DFT results

Crystal; Space group; Case; Theory; Remark; Result; lab value
ZrSe2Br2; P-1; -; LDA; doubtful: it includes the strain energy of another functional's geometry; formation enthalpy -1.30 eV per atom; -
NbWTi2C4; C2/m; -; r²SCAN; -; "lattice constant a 5.348 Å; b-axis lattice constant 3.090 Å; lattice parameter c 10.29 Å; volumetric mass density 8.334 g cm⁻³; ⟨d_NN⟩ 2.179 Å; mean separation ⟨d⟩ between niobium and its 6 closest neighbors 2.217 Å"; -
InAl2As2Sb; Pm; Ti substituting for In (TiIn) (next to 3 As and 1 Sb), on 1 of 4 sublattice sites; TPSS; -; "net spin magnetic moment per cell 1 μ_B; maximum spin magnetic moment on a single atom 0.820 μ_B"; -
Ca2NF; Fd-3m; (001) surface, 12.3 Å film; GGA-PBEsol; -; E_vac − E_VBM 2.97 eV; -
(100) AgCu2Al2 surface; P4/mbm; film 3.6 angstroms in thickness; LDA; -; D(E) averaged from about 0.2 eV below to about 0.2 eV above E_F 0.313 states/eV per atom; -
Mg4AuZn3; R-3m; -; r²SCAN; -; D(E) averaged from about 0.2 eV below to about 0.2 eV above E_F 0.282 states/eV per atom; -
(100) Ir3Rh surface; I4/mmm; film 7.6 angstroms in thickness; HISS; doubtful: it includes the strain energy of another functional's geometry; E_surf 3.59 J/m²; -
(11-20) Ca2Zn2SiGe surface; P-6m2; film 8.4 angstroms in thickness; LDA; -; electron affinity 3.59 eV; -
Y4AsSe3; I4/mmm; La substituting for Y (LaY) (next to 2 As and 4 Se), on 1 of 16 sublattice sites; TM; doubtful: it includes the strain energy of another functional's geometry; ΔE_sub -0.08 eV; -
Zr2Co3Si4; Cmce; (110) surface, 7.2 Å film; HSE12; doubtful: it includes the strain energy of another functional's geometry; E_surf 2.50 J/m²; -
K2IClF2; I4mm; -; evGW0@r2SCAN; -; calculated band gap 5.03 eV; -
TaCo2Ni; -; (100) surface slab, around 9 angstroms thick, outermost cobalt swapped out for copper; GGA-PBEsol; -; magnetization M 0.09 Bohr magnetons per atom; -
pyrite-type IrO2; -; -; HISS; -; D(E) averaged from about 0.4 eV below to about 0.4 eV above E_F 0.528 states/eV per atom; -
Fe2Pt2Pd5; C2/m; -; EAM (force field); -; V/N 13.9 Å³ per atom; -
Mn3Fe2Si3; P63/mcm; Cd substituting for Mn (CdMn), on 1 of 12 sublattice sites; HSE; -; "D(E) averaged from about 0.4 eV below to about 0.4 eV above E_F 0.271 states/eV per atom; spin polarization near the Fermi level -32.70 %; net spin magnetic moment per cell 50.65 μ_B; maximum spin magnetic moment on a single atom 3.627 μ_B"; -
ilmenite-type MgGeO3; -; Ti substituting for Ge (TiGe), on 1 of 8 sublattice sites; HSE; -; "calculated largest energy gap near the Fermi level 5.564 eV; calculated HOMO-LUMO energy gap ΔE_HL 5.564 eV"; undoped MgGeO3 (Pbca): optical gap 5.68 eV (polycrystal, 295 K, diffuse reflectance)